With r2SCAN+rVV10, we obtain for Ba₃GeSi₂O₉ (space group C2/c, monoclinic) a net magnetization of 0.00 μB/atom.
Calculations on Sr₃TiNb₂O₁₀ (space group Cmcm, orthorhombic) with r2SCAN meta-GGA yield a net magnetization of 0.00 μB/atom.
With r2SCAN meta-GGA, we obtain for SmInO3 (space group P63cm) an optical permittivity ε_opt of 4.15, a min. optical phonon freq. (Γ point) of 66 cm⁻¹, a highest optical phonon frequency for q → 0 including the nonanalytic term of 642 cm⁻¹ and an average frequency ω_avg of the polar lattice vibrations of 272 cm⁻¹.
With r2SCAN meta-GGA, we obtain for antiperovskite Ca₃SbN a theoretical density of 3.74 g/cm³ and an E_coh of 4.02 eV atom⁻¹.
Calculations on Ge2ClF3 (space group P-3m1) with r2SCAN+rVV10 yield a ΔEf of -1.85 eV atom⁻¹.
Calculations on CdGeP₂ (space group Pna2₁, orthorhombic) with r2SCAN meta-GGA yield a largest principal effective mass of holes of 1.21 m₀, a splitting between the top two valence bands at the VBM of 0.17 eV, a minimum CB to CB+1 separation ΔE_min around the CBM of 0.11 eV, a smallest separation ΔE_min to the next band for near-edge hole states of 0.09 eV, an abs(Ec↑ − Ec↓) of 0.00 eV and a splitting between the spin-up and spin-down valence band maxima of 0.00 eV.
With r2SCAN, averaged at 300 K, we obtain for TlIn(BO₃)₂ (space group R3̄, rhombohedral) an avg. mh* of 1.64 m₀.
Calculations on Tl₅Te₃ (space group I4/mcm, tetragonal) with r2SCAN+rVV10 yield a ħω_p (max) of 2.95 eV and a ratio of the largest to the intermediate principal plasma frequency of 1.6.
Calculations on Rb₂SrCl₄ (space group I4/mmm, tetragonal) with r2SCAN+D3 yield a net magnetization of 0.00 μB/atom.
Calculations on Lu₇Y₂Pd₆Cu (space group P4mm, tetragonal) with r2SCAN meta-GGA yield a ΔEf of -0.72 eV atom⁻¹.
With optB88-vdW, we obtain for Ge₄Te₃I₂ (space group Cm, monoclinic) a calculated smallest direct band-gap energy Eg,dir of 1.01 eV.
Calculations on VO2F (space group P21/m) with r2SCAN+rVV10 yield a maximum phonon frequency ω_max at the Gamma point (no NAC) of 1046 cm⁻¹, a phonon frequency ω of the strongest Raman-active mode with 120 < ω < 400 cm⁻¹ of 148 cm⁻¹, a Raman scattering efficiency of the strongest peak in the 120–400 cm⁻¹ range of 838.1 10⁻⁹ per cm and steradian, a total Raman dS/dΩ (non-LO modes, 120–400 cm⁻¹) of 2232.7 10⁻⁹ per cm and steradian and an integrated intensity of the strongest Raman peak between 120 and 400 cm⁻¹ relative to the whole spectrum of 22 %.
With r2SCAN+rVV10, we obtain for Ta₃O₇F (space group Pmmn, orthorhombic) a frequency of the lowest-lying optical mode of 22 cm⁻¹ and a highest optical phonon frequency for q → 0 including the nonanalytic term of 976 cm⁻¹.
Calculations on Ce₃MgAlS₇ (space group P6₃, hexagonal) with r2SCAN meta-GGA (remark: the magnetic order is undecided) yield a net magnetization of 0.25 μB/atom.
Calculations on MgGaF₅ (space group C222₁, orthorhombic) with r2SCAN+rVV10 yield a theoretical density of 4.15 g/cm³, an energy above the lowest-energy combination of other phases of 15 meV/atom and an E_coh of 4.65 eV atom⁻¹.
Calculations on LiGeAsTe₃ (space group P3m1, trigonal) with r2SCAN+rVV10 yield a calculated Eg of 0.70 eV.
Calculations on RuP4 (space group C2/c) with r2SCAN meta-GGA yield a volume per atom of 15.9 Å³ per atom. In the lab, RuP4 (P-1) shows a volume of 15.44 Å³/atom (diffraction).
Calculations on RbPbI₃ (space group Pnma, orthorhombic) with r2SCAN+rVV10 yield a ΔEf of -1.15 eV atom⁻¹.
Calculations on Bi₂TeF₄ (space group R3m, rhombohedral) with rev-vdW-DF2 yield a net magnetization of 0.00 μB/atom.
Calculations on Cs₂As₃ (space group Fmmm, orthorhombic) with HSE06 hybrid DFT yield a calculated smallest direct band-gap energy Eg,dir of 1.00 eV.
Calculations on Cs₂TlBiCl₆ (space group R3̄, rhombohedral) with r2SCAN+rVV10 yield a theoretical density of 4.20 g/cm³, an energy above the lowest-energy combination of other phases of 18 meV/atom and an E_coh of 3.16 eV atom⁻¹.
With r2SCAN, from the optical spectrum, we obtain for NaCd₃Sn (space group I4/mmm, tetragonal) (wavelength: 1550, thickness: 10) a plasma frequency of the Drude term of 4.61 eV.
Calculations on RuTe2 (space group Pa-3) with r2SCAN meta-GGA yield a coherence fraction κC/(κP + κC) at 300 K from r2SCAN BTE calculations of 2 %, a κL,max/κL,min at 300 K (r2SCAN, BTE) of 1.00, a lowest directional κL at 300 K (r2SCAN, phonon BTE) of 17.06 W/(m K), a mean relative phonon linewidth at 300 K (BTE, r2SCAN) of 0.2 %, a largest principal value of the r2SCAN BTE lattice thermal conductivity tensor at 300 K of 17.06 W/(m K) and a thermal-conductivity-weighted median phonon mean free path at 300 K from r2SCAN BTE calculations of 58.6 nm.
Calculations on Bi₃GaSe₆ (space group I4₁/amd, tetragonal) with r2SCAN+rVV10 yield a ΔEf of -0.43 eV atom⁻¹.